First-principles data

HSE06 hybrid DFT run on AlNaSiTe4 (I-4, No. 82) finished: atomic volume = 35.3 Å³/atom
r2SCAN meta-GGA run on β-cristobalite SiO2 (I-42d, No. 122) finished: atomic volume = 15.0 Å³/atom; vs lab value: SiO2 (P3221): volume = 12.55 Å³/atom (diffraction)
r²SCAN+D3(BJ) run on C20H12As4S4 (C2/c, No. 15) finished: atomic volume = 13.6 Å³/atom
HISS run on AlCu2Pt3 (Cmmm, No. 65) finished: atomic volume = 13.6 Å³/atom
DFT (PBEsol) run on Cd3MgS2Te2 (Pmm2), +1.6% biaxial strain in the (100) plane finished: atomic volume = 29.2 Å³/atom
vdW-DF3-opt1 run on Sn2GeS6 (P-3m1, No. 164) finished: atomic volume = 21.6 Å³/atom
SevenNet-l3i5 (machine-learned potential) run on CdPb4SeTe4 (I4/mmm, No. 139) finished: atomic volume = 33.6 Å³/atom
r2SCAN meta-GGA run on TlHgCsCl6 (P312, No. 149), uniaxial [11-20] strain of +1% finished: atomic volume = 35.4 Å³/atom